{"formula": "Al2SrSi2", "sg": "P-3m1", "xc": "GGA-PBE", "atomic volume [Å³/atom]": 23}
{"formula": "AlAsO4", "sg": "P3_121", "case": "+3% equibiaxial strain in (0001)", "experimental value": "unstrained AlAsO4 (P3121): volume 13.63 Å³/atom (293 K, diffraction)", "xc": "PET-OMat-S (machine-learned potential)", "atomic volume [Å³/atom]": 15}
{"formula": "Mg2Si", "sg": "Fm-3m", "experimental value": "volume 21.22 Å³/atom (diffraction)", "xc": "GGA-PBE", "atomic volume [Å³/atom]": 21}
{"formula": "TiMoCN", "sg": "P3m1", "case": "-1% uniaxial strain along [1-100]", "xc": "AM05", "atomic volume [Å³/atom]": 10}
{"formula": "NbWS2Te2", "sg": "P-6m2", "xc": "PBE+D3(BJ)", "atomic volume [Å³/atom]": 21}
{"formula": "moschelite (HgI)", "sg": "I4/mmm", "case": "at 1 GPa", "experimental value": "HgI (I4/mmm) at ambient pressure: volume 34.92 Å³/atom (150 K, diffraction)", "xc": "SevenNet-0+D3(BJ) (machine-learned potential)", "atomic volume [Å³/atom]": 33}
{"formula": "AgMo", "sg": "P4/mmm", "case": "-1.2% equibiaxial strain in (001)", "xc": "GGA-PBEsol", "atomic volume [Å³/atom]": 16}
{"formula": "Ga2InAs3", "sg": "Pm", "case": "Pm configuration, 44% heteroatomic pairs", "xc": "LDA", "atomic volume [Å³/atom]": 24}